First-principles data

[HSE06@PBE] HfO₈SiZn₄ (I4̄, No. 82): calculated direct gap E_g,dir = 4.374 eV
[HSE06] C₂K₂Pd (P3̄m1, No. 164), +2.4% [0001] uniaxial strain: calculated direct gap E_g,dir = 2.446 eV [experimental value: unstrained C2K2Pd (P-3m1): smallest direct gap 2.55 eV (powder, diffuse reflectance)]
[HSE06@PBE] W3MoO12 (Pmm2), +3% uniaxial strain along [001]: calculated direct gap E_g,dir = 1.998 eV
[PBE+D3] cubic double perovskite AlO₆SbSr₂, external pressure of 20 GPa: calculated direct gap E_g,dir = 2.768 eV